Rb$_{2}$KInF$_{6}$ (#225) / DFT (r2SCAN) / density 3.84 g/cm³ / energy above the convex hull of competing phases 15 meV per atom / cohesive energy 3.98 eV per atom
AgCr$_{2}$S$_{4}$ (#160) / r2SCAN+rVV10 / formation energy from the elements -0.74 eV per atom
Lu2TiO5 (C2/c) / DFT (PBE) / density 7.71 g/cm³ / energy above the convex hull of competing phases 71 meV per atom / cohesive energy 6.97 eV per atom
AlZrTe (#164) / r2SCAN+rVV10 / density 5.50 g/cm³ / energy above the convex hull of competing phases 204 meV per atom / cohesive energy 4.71 eV per atom / electronic DOS g(E$_{F}$) 0.49 per eV per atom
Ta$_{5}$NbCN$_{2}$ (#8) / DFT (r2SCAN) / calculated band gap E$_{g}$ 0.00 eV
GeCH$_{3}$F$_{3}$ (#160) / rev-vdW-DF2 / calculated direct gap E$_{g}$^dir 5.80 eV
CuReN2 (P-6m2) / DFT (r2SCAN) / density 10.79 g/cm³ / energy above the convex hull of competing phases -127 meV per atom / cohesive energy 5.37 eV per atom
KLiNiSe$_{2}$ (#119), double counting: fixed, kelvin: 600 / PBEsol+DMFT at 600 K with a fixed double counting, paramagnetic / gap in the paramagnetic DMFT spectral function 0.0 eV / m*/m$_{DFT}$ from DMFT 1.7 / electronic specific heat coefficient γ per formula unit from dynamical mean-field theory 18.0 mJ/(mol K²) / largest long-lived local moment along one axis in paramagnetic DMFT 0.5 Bohr magnetons / maximum root-mean-square z component of the instantaneous local moment in DMFT 1.12 Bohr magnetons
Ti$_{4}$Ni$_{3}$Cu (#25) / DFT (r2SCAN) / magnetic moment 0.00 μ_B/atom
KZnAs (P213) / r2SCAN+rVV10 / density 3.88 g/cm³ / energy above the convex hull of competing phases 95 meV per atom / cohesive energy 2.39 eV per atom
LiBa$_{2}$Cd$_{2}$Bi$_{4}$ (#64) / r2SCAN+rVV10 / formation energy from the elements -0.66 eV per atom
Ra$_{2}$MnReO$_{6}$ (#166) / DFT (r2SCAN) / magnetic moment 0.20 μ_B/atom
Cs$_{2}$CoO$_{3}$ (#63) / r2SCAN+U / maximum atomic magnetic moment μ$_{max}$ 2.84 Bohr magnetons / volume magnetization μ$_{0M}$ 0.00 T / ferromagnetic stabilization energy relative to the lowest competing magnetic order -296 meV per magnetic atom
lutetium nickelate (#14) / r2SCAN+U / magnetic moment 0.20 μ_B/atom
RhCu$_{2}$ (#164) / DFT (r2SCAN) / density 10.26 g/cm³ / energy above the convex hull of competing phases 37 meV per atom / cohesive energy 4.37 eV per atom / electronic DOS g(E$_{F}$) 0.71 per eV per atom
RbFeSiO$_{4}$ (#8) / r2SCAN+U / atomic volume 17.0 A^3/atom
LiTiVO$_{5}$ (#39) / hybrid DFT (HSE06) / calculated direct gap E$_{g}$^dir 3.93 eV
monoclinic gallium sesquisulfide / DD-r2SCANH with spin-orbit coupling / calculated band gap E$_{g}$ 3.49 eV [experiment: band gap = 2.8 eV]
Mn$_{2}$F$_{7}$ (#5) / r2SCAN+rVV10 / atomic volume 11.7 A^3/atom
K$_{4}$CdP$_{2}$ (#166) / DFT (r2SCAN) / density 2.17 g/cm³ / energy above the convex hull of competing phases -67 meV per atom / cohesive energy 2.08 eV per atom
BaPbF6 (R-3) / r2SCAN+rVV10 / atomic volume 14.6 A^3/atom [experiment: BaPbF6 (R-3m): volume = 15.08 Å³/atom (diffraction)]
NiAsP (Cc) / DFT (r2SCAN) / magnetic moment 0.00 μ_B/atom
Cs3CuCoO5 (C2/m) / DFT (PBEsol) / formation energy from the elements -1.19 eV per atom
TcCl4 (P2/c) / r2SCAN+rVV10 / atomic volume 24.1 A^3/atom [experiment: TcCl4 (Pbca): volume = 24.69 Å³/atom (diffraction)]
Fe$_{4}$SiP$_{3}$ (#6), spin polarisation off / DFT (r2SCAN) / formation energy from the elements -0.33 eV per atom
CdI2-type vanadium diiodide (#164) / r2SCAN+rVV10 / density 5.28 g/cm³ / energy above the convex hull of competing phases -164 meV per atom / cohesive energy 3.47 eV per atom [experiment: density = 5000 kg/m³ (hexagonal), cohesive energy = 3.4 eV per atom (heats of formation)]
SrPb$_{2}$P$_{2}$ (#194) / r2SCAN+rVV10 / magnetic moment 0.00 μ_B/atom
LiNi$_{3}$O$_{4}$ (#65) / r2SCAN+U / density 5.82 g/cm³ / energy above the convex hull of competing phases 15 meV per atom / electronic DOS g(E$_{F}$) 0.06 per eV per atom
Ba3Hf2O7 (Cmmm) / HSE06+D3 / atomic volume 15.5 A^3/atom
Cs2AgSb (Cmcm) / DFT (r2SCAN) / density 4.84 g/cm³ / energy above the convex hull of competing phases -22 meV per atom / cohesive energy 2.20 eV per atom
Cs$_{2}$TlYF$_{6}$ (#225) / hybrid DFT (HSE06) / magnetic moment 0.00 μ_B/atom
CsCr(SeO$_{4}$)$_{2}$ (#147) / DFT (r2SCAN) / magnetic moment 0.00 μ_B/atom